Computed values

H2CuSO5 (P-1)
functional: PBE+D3(BJ)
remark: doubtful
net magnetic moment: 0.11 μB/atom

Al2O3, (0001) film, about 9 Å thick, with Ga for the outermost Al
functional: AM05
electron affinity: 2.26 eV

BrLaSe (Pnma), sulfur substituting for bromine (SBr), with 25% sulfur
functional: optB86b-vdW
net spin moment of the cell: 0.963 μB
largest spin moment on one atom: 0.275 μB

Au, substitutional platinum impurity (PtAu), substituted fraction x = 1/27
functional: MS2
remark: doubtful
density of states within about 0.4 eV of the Fermi level: 0.244 states/eV per atom

O4RuV (010) (Cmmm), 9.9 Å thick layer
functional: LDA
density of states within about 0.2 eV of the Fermi level: 0.681 states/eV per atom

InP (110), 12.6 Å thick layer
functional: PET-OMat-S (machine-learned potential)
surface energy: 0.58 J/m2
expt.: surface energy = 0.86 J/m² (single crystal, (110) face, indentation bend fracture)

CdZnSe2 (Pmc21)
functional: RPBE
computed widest gap near the Fermi level: 0.886 eV
computed gap between filled and empty levels: 0.886 eV
expt.: CdZnSe2 (alloy, F-43m): band gap = 2.1 eV (experimental value quoted from Adachi's 2009 compilation)

PbSSeSn, free-standing 2D crystal
functional: PBE
remark: doubtful
electron affinity: 2.93 eV

InS2Se2Ta (Pm), free-standing 2D crystal, 1-layer slab
functional: HSE06
remark: doubtful
ionization energy: 6.06 eV

La4N2Se3 (100) (Pnnm), 10.8 Å thick layer
functional: HSEsol
ionization energy: 4.91 eV

STi, (10-10) surface slab, about 8 Å thick, with tellurium in place of the outermost sulfur
functional: PBE
work function: 3.99 eV

Br2Cl4Li5Na (C2/m)
functional: LDA
computed band gap: 5.36 eV

Ge2SeTe (Pmc2_1), free-standing 2D crystal, thickness of 3 layers
functional: rev-vdW-DF2
mean distance to the nearest neighbour: 2.631 Å
height between the outermost atoms: 14.42 Å
mean spacing of the layers: 5.827 Å

AsPTa2 (P-6m2)
functional: PBE
formation energy: -0.74 eV/atom

wolframite-type InO4Ta (010), 5.8 Å thick layer
functional: PBEsol
mean distance to the nearest neighbour: 1.939 Å
distance between the film's outermost nuclei: 4.467 Å
shortest distance between two atoms: 1.877 Å

NiTiCl6 (R3), sheet, 1 layer
functional: PBE+D3(BJ)
electron affinity: 5.59 eV

InO3Sc (C2/m)
functional: SevenNet-0 (machine-learned potential)
volume: 13.1 Å³/atom

N3Sc2Y (10-10) (P-3m1), 8.5 Å thick layer
functional: PBEsol
work function: 3.65 eV

Al7PtTi4 (Pmmm), neutral missing aluminum atom (VAl) (site 3 of 5), 24-atom simulation cell, with respect to the elemental phases
functional: PET-OMAD-S (machine-learned potential)
formation energy: 2.41 eV

Zr2GeSiS2 (P-4m2), neutral Zr vacancy, 24-atom cell
functional: PBE
remark: doubtful
net spin moment of the cell: 0.221 μB
largest spin moment on one atom: 0.012 μB

hcp Ti
functional: SCAN
computed band gap: 0.00 eV
expt.: band gap = 0 eV (a metal, no gap)

CNTi2 (10-10) (R-3m), 3.5 Å thick layer
functional: r2SCAN
remark: doubtful: it includes the strain energy of another functional's geometry
surface energy: 2.91 J/m2

AuSn2 (111) (Fm-3m), 7.7 Å thick layer
functional: revPBE
density of states within about 0.2 eV of the Fermi level: 0.475 states/eV per atom

chalcopyrite AgInS2 (110), 6.3 Å thick layer
functional: PET-OMAD-S (machine-learned potential)
surface energy: 0.40 J/m2

O3PbSn2 (P2_1/m)
functional: PBE+D3(BJ)
mean spacing of the layers: 4.840 Å

Cu3In2O6Sc (C2/m)
functional: r2SCAN
volume: 13.4 Å³/atom

NiSe (P4/nmm), free-standing 2D crystal, 1-layer slab
functional: LDA
remark: doubtful
work function: 4.88 eV

N2VW (Imm2), manganese substituting for vanadium (Mn_V), substituted fraction x = 1/8
functional: PBEsol
substitution energy: 1.76 eV

InO4ScZn (11-20) (R3m), 8.5 Å thick layer
functional: PBEsol
surface energy: 1.12 J/m2

O2Ti (C222_1)
functional: LDA
computed widest gap near the Fermi level: 3.280 eV
computed gap between filled and empty levels: 3.280 eV
expt.: O2Ti (anatase, I41/amd): band gap = 3.2 eV (bulk)

In3Te4 (Fd-3m), neutral interstitial carbon (C_i), 28-atom simulation cell
functional: r2SCAN+D3(BJ)-ATM
remark: doubtful: the cells may differ in a second way, such as a distortion that only some of them made, so their differences needn't come from the stated change
density of states within about 0.4 eV of the Fermi level: 0.207 states/eV per atom

Ag (10-11) (R-3m), 12.3 Å thick layer
functional: r2SCAN
work function: 4.37 eV
expt.: Ag (phase not stated): work function = 4.1 eV (adjusted value, contact potential)